DFT results

LDA run on rock-salt ZrN in Fm-3m finished: density of states within about 0.2 eV of the Fermi level = 0.338 states/eV per atom, mean Fermi velocity = 10.11 10⁵ m/s, Drude plasma energy (mean over directions) = 8.706 eV, resistivity times mean free path, ρλ (mean over directions) = 6.734 10⁻¹⁶ Ω m² [observed: ZrN (Fm-3m): plasma energy = 7.35 eV (film, 295 K, Drude-Lorentz fit to published optical spectra)]
PBEsol run on AuCuP in P4/nmm, tetragonal finished: density = 10.38 g/cm³, mean distance to the nearest neighbour = 2.348 Å, lattice constant a = 4.055 Å, lattice constant c = 5.673 Å, mean distance from the P site to its first shell of neighbours = 2.210 Å
PBEsol run on Mo2RuCu in P4mm finished: density of states within about 0.2 eV of the Fermi level = 1.014 states/eV per atom, mean Fermi velocity = 2.595 10⁵ m/s, Drude plasma energy (mean over directions) = 4.072 eV, Drude plasma energy (in the basal plane) = 4.037 eV, Drude plasma energy (along c) = 4.142 eV, resistivity times mean free path, ρλ (mean over directions) = 9.813 10⁻¹⁶ Ω m²
PET-OMAD-S (machine-learned potential) run on R8 Ge, (0001)-plane biaxial strain: +3% finished: volume = 21.1 Å³ per atom [observed: unstrained Ge (Fd-3m): volume = 22.63 Å³/atom (diffraction)]
PBE run on Ge2SSe, sheet, +2% biaxial strain in its plane (remark: doubtful) finished: electron affinity = 3.40 eV
PET-OMat-S (machine-learned potential) run on TiTa2Co9 in P4/mmm, tetragonal finished: bulk modulus = 217 GPa
PBEsol run on MgSnP2 in I-42d, tetragonal (remark: without LO-TO splitting) finished: top optical phonon = 359 cm⁻¹
PET-MAD-S 1.6 (machine-learned potential) run on LiAg2Ga in Fm-3m, cubic finished: bulk modulus = 74 GPa
PET-OMat-S (machine-learned potential) run on In2CuSn in P4/mmm, tetragonal finished: elastic constant C44 = 7.88 GPa, Poisson's ratio (Hill average) = 0.416, longitudinal speed of sound in a polycrystal = 2.873 km/s, transverse speed of sound in a polycrystal = 1.087 km/s, elastic Debye temperature = 129.8 K
PBE run on hcp Mg in P63/mmc, started as hcp finished: computed band gap = 0.00 eV [observed: band gap = 0 eV (hex, a metal, no gap)]
HSE06 run on Se in P3121, trigonal finished: computed band gap = 1.06 eV [observed: band gap = 1.84 eV (gray, helical chains)]
PBEsol run on Mg3NiSi2O8 in Pmc21 (remark: doubtful) finished: mean electron mass = 4.75 electron masses
PBE run on BiSbS3, two-dimensional crystal, biaxially strained in plane by +3% finished: mean electron mass = 0.15 electron masses
PBE run on MgAg2In in Fm-3m, cubic finished: lowest optical phonon at the zone centre (negative if imaginary) = 79.93 cm⁻¹
GW (G0W0 from PBE) run on GaP, keeping the GaAs lattice finished: computed smallest direct gap = 1.527 eV [observed: unstrained GaP (F-43m): smallest direct gap = 2.78 eV (298 K, at zone centre)]
PBEsol run on InSbNi2O6 in R3, rhombohedral, (0001)-plane biaxial strain: -1% finished: strain normal to the (0001) plane = 1.167 %
PBE run on Ge2HfTiO6 in Fm-3m finished: volume = 12.7 Å³ per atom
PBE run on InGa5P6 in Cm, monoclinic, (001)-plane biaxial strain: +1.5% (remark: doubtful) finished: static permittivity = 13.7
PET-OMat-S (machine-learned potential) run on Fe3Co2Mn in Cmmm, orthorhombic finished: energy of formation = 0.01 eV per atom
PET-OMAD-S+D3(BJ) (machine-learned potential) run on Hf3S5Se, two-dimensional crystal finished: lowest optical phonon at the zone centre (negative if imaginary) = 47.85 cm⁻¹
PBE run on ScGaN2 in C2, monoclinic finished: energy of formation = -0.90 eV per atom
revPBE run on PbMgFeH6 in F-43m, at 12 GPa finished: computed band gap = 0.53 eV
PBE run on PbZnSSe in P4/mmm finished: density of states within about 0.2 eV of the Fermi level = 0.216 states/eV per atom, mean Fermi velocity = 6.955 10⁵ m/s
PBEsol run on W2MoSi6 in C222, orthorhombic finished: bulk modulus = 230 GPa
TASK run on ZrOS in F-43m finished: mean electron mass = 0.60 electron masses
MACE-MPA-0 (machine-learned potential) run on Cd4SSeTe2 in C2/m, monoclinic finished: volume = 25.5 Å³ per atom
rev-vdW-DF2 run on TaWSe4 in P-6m2, hexagonal finished: volume = 21.3 Å³ per atom
PBEsol run on Pd2Ag7Cu3Sn4 in Pm, monoclinic finished: volume = 16.7 Å³ per atom
MACE-MPA-0 (machine-learned potential) run on Ta5Cr5N12 in P321, trigonal finished: shear modulus (Hill average) = 67.07 GPa, Young's modulus (Hill average) = 178.2 GPa, elastic constant C11 = 342.6 GPa, elastic constant C12 = 141.7 GPa, elastic constant C13 = 84.04 GPa, elastic constant C33 = 275.0 GPa
PET-OMAD-S (machine-learned potential) run on ZrV2N3 in I4/mmm, tetragonal finished: energy of formation = -1.35 eV per atom
r2SCAN run on GeSiO4 in P2/c, monoclinic finished: hole mass (harmonic mean over directions) = 1.105 m_e
rev-vdW-DF2 run on BP in P63/mmc, hexagonal (remark: without LO-TO splitting) finished: top optical phonon = 961 cm⁻¹ [observed: BP (zinc blende, F-43m): highest zone-centre phonon = 794 cm⁻¹ (300 K, Raman scattering)]